formula & space group & case & expt. & theory & remark & result \\
\hline
Sc2BAlN4 & P3m1 & - & - & r2SCAN meta-GGA & - & atomic volume 11.3 Å³ per atom \\
ordered Ba0.25Sr0.75O & #65 & - & - & HSE06 hybrid DFT & - & a 7.447 angstrom; cell parameter along the b axis 10.52 angstrom; unit-cell edge length c 3.716 angstrom; volumetric mass density 5.296 g cm⁻³; mean nearest-neighbour distance 2.605 angstrom \\
wurtzite ZnO & P63mc & +1% uniaxial strain along [1-100] & unstrained ZnO (P63mc): volume = 11.90 Å³/atom (298 K, diffraction) & r2SCAN meta-GGA & - & atomic volume 11.8 Å³ per atom \\
Ta2WSnS8 & #156 & lattice parameters set to Ta2WSnSe8 values & - & r2SCAN+rVV10 & without LO-TO splitting & top zone-centre optical mode 400 1/cm \\
TlZnRhI6 & #149 & - & - & r2SCAN-L & - & atomic volume 37.9 Å³ per atom \\
Lu2PbI2 & #166 & biaxially strained by -1.5% in the (0001) plane & - & DFT-LDA & - & DOS within ~0.2 eV of E_F 0.203 states/eV per atom \\
V3Zn & #223 & - & - & DFT (PBEsol) & - & bulk elastic modulus 182 GPa \\
Na2CdSnS4 & #82 & - & - & r2SCAN meta-GGA & - & a 6.446 angstrom; unit-cell edge length c 10.29 angstrom; volumetric mass density 3.149 g cm⁻³; mean nearest-neighbour distance 2.514 angstrom \\
Zr4CN & #65 & biaxially strained by +1% in the (010) plane & - & DFT (PBEsol) & - & atomic volume 16.4 Å³ per atom \\
Pt6Zn2N & #123 & lattice parameters set to Ni6Zn2N values & - & HSE06 hybrid DFT & - & calculated band gap 0.00 eV \\
Cu4TiTe4 & #121 & - & - & DFT (PBEsol) & doubtful & average high-frequency dielectric constant 13.71; n_∞ (orientational average) 3.703 \\
Mg4ZnCd3Hg4 & P-43m & - & - & r2SCAN meta-GGA & - & atomic volume 23.5 Å³ per atom \\
HfNb2TiN2 & #6 & - & - & DFT (PBEsol) & - & E_f -1.23 eV/atom \\
zincblende GaN & - & +1.2% [110]/[001] shear strain & - & SevenNet-0+D3(BJ) (machine-learned potential) & - & total energy per atom referenced to zero strain 0.652 meV atom⁻¹; τ 1.515 GPa \\
PbO & #87 & +3.6% [100]/[001] shear strain & - & r2SCAN+rVV10 & - & mean nearest-neighbour distance 2.221 angstrom; distance from oxygen to the closest atom in its first coordination shell 2.220 angstrom; longest O–X distance (X = first-shell neighbor) 2.232 angstrom \\
Sr2PtAgN & P4/mmm & - & - & mBEEF & - & DOS within ~0.2 eV of E_F 0.363 states/eV per atom \\